DFT results

crystal; symmetry; case; lab value; method; remark; result
wurtzite CuH; -; -; volume 8.36 Å³/atom (diffraction); DFT (r2SCAN); -; volume 7.9 Å³/atom
AlAc₃O₆; Cmc2₁, #36; -; -; hybrid DFT (HSE06); -; volume 17.0 Å³/atom
PdAs₂O₆; P3̄1m, #162; -; -; hybrid DFT (HSE06); -; magnetic moment 0.00 μB/atom
CuKSe; P6̄m2, #187; -; -; DFT (r2SCAN); -; magnetic moment 0.00 μB/atom
U₂Ca₄O₉; P3̄c1, #165; -; -; DFT (r2SCAN); -; "largest atomic moment 0.86 μB; magnetisation 0.00 T; lead of parallel spins over the best other order -4 meV per magnetic atom"
Eu₂CaH₅Br; R3m, #160; -; -; DFT (r2SCAN); -; "largest atomic moment 6.58 μB; magnetisation 1.16 T; size of the spin polarisation at Fermi level 100 %; lead of parallel spins over the best other order 0.0 meV per magnetic atom"
Mo₂AlLaO₆; C2/m, #12; -; -; DFT (r2SCAN); -; magnetic moment 0.00 μB/atom
Ag2Se; P42/m; -; -; r2SCAN with spin-orbit coupling; -; "spin splitting at the valence edge in r2SCAN 0.000 meV; Rashba coefficient of the valence edge in r2SCAN 0.00 eV Å; spin splitting at the conduction edge in r2SCAN 0.000 meV; Rashba coefficient of the conduction edge in r2SCAN 0.00 eV Å; valley splitting of the valence edge in r2SCAN 0.000 meV"
LaAgOS; P4/nmm, #129; -; -; DFT (PBE); -; bulk modulus 73 GPa
L21 AlHfPd₂; -; -; -; DFT (r2SCAN); -; volume 16.3 Å³/atom
MoLi₂S₄; I4̄2m, #121; -; -; r2SCAN+rVV10; -; magnetic moment 0.00 μB/atom
MnNbBr4; P63mc; -; -; r2SCAN+U+rVV10; -; volume 28.6 Å³/atom
t-VLaO₄; -; -; VLaO4 (P21/c): volume 13.91 Å³/atom (diffraction); DFT (r2SCAN); -; volume 15.2 Å³/atom
ScCsTe₂; I4̄2d, #122; -; -; r2SCANh; -; formation energy -1.39 eV/atom
AlNaH₄; P4̄3m, #215; -; AlNaH4 (phase not stated): density 1.28 g/cm³ (experimental density, tetragonal); DFT (PBE); -; "density 1.03 g/cm³; energy above competing phases 49 meV/atom; cohesive energy 2.35 eV/atom"
TcCoDy₂O₆; P2₁/m, #11; -; -; a study of an altermagnet's splitting in HSE06 (with r2SCAN's k-mesh correction); from a coarse k-mesh; mean altermagnetic splitting in HSE06 0.022 eV
BaEuTe2; R-3m; -; -; DFT (PBE); -; magnetic moment 1.75 μB/atom
TlSbSe₂; C2/m, #12; -; TlSbSe2 (Cmmm): volume 28.21 Å³/atom (diffraction); DFT (r2SCAN); -; volume 29.1 Å³/atom
CsRbCd2I6; P63/mmc; -; -; r2SCAN+rVV10; -; magnetic moment 0.00 μB/atom
CoFeP₂; P2₁/c, #14; -; -; DFT (r2SCAN); -; formation energy -0.47 eV/atom
FeK₃S₄; Fmm2, #42; -; -; DFT (PBE); -; volume 28.4 Å³/atom
FeRbO₂; I4̄2d, #122; transition: Néel; -; r2SCAN fit to orders, Monte Carlo; -; Néel temperature by the fit to orders 1146 K
HfMgO₃; R3̄, #148; -; -; hybrid DFT (HSE06); -; theoretical band gap 6.77 eV
CdLu₂Tl₂Te₅; P3m1, #156; -; -; hybrid DFT (HSE06); -; magnetic moment 0.00 μB/atom
MnVO3F3; P1; -; -; DFT (PBEsol); -; density 3.90 g/cm³
CsNbMo2S6; P-62m; -; -; r2SCAN+rVV10; -; volume 24.2 Å³/atom
cubic perovskite NiKF₃; -; -; -; r2SCAN+U; -; formation energy -2.67 eV/atom
CaRbAsO₄; Cmcm, #63; -; -; diffusion Monte Carlo on cohesion (with LDA's fixed nodes); -; cohesive energy by diffusion Monte Carlo 4.69 eV per atom
Th₂SeS₃; Pmc2₁, #26; -; -; DFT (r2SCAN); -; magnetic moment 0.00 μB/atom
Co2AuBe2; I4/mmm; -; -; DFT (r2SCAN); -; magnetic moment 0.64 μB/atom
MnAgF₃; Imma, #74; -; -; r2SCAN+U; -; "density 5.39 g/cm³; energy above competing phases 22 meV/atom"
FeCdF₄; I4₁/a, #88; start: HSE06; -; G0W0 from HSE06; -; "band gap by G0W0 from HSE06 4.03 eV; least direct gap within one spin by G0W0 from HSE06 4.11 eV; splitting of the conduction edge between the spins by G0W0 from HSE06 0.00 eV; splitting of the valence edge between the spins by G0W0 from HSE06 0.00 eV"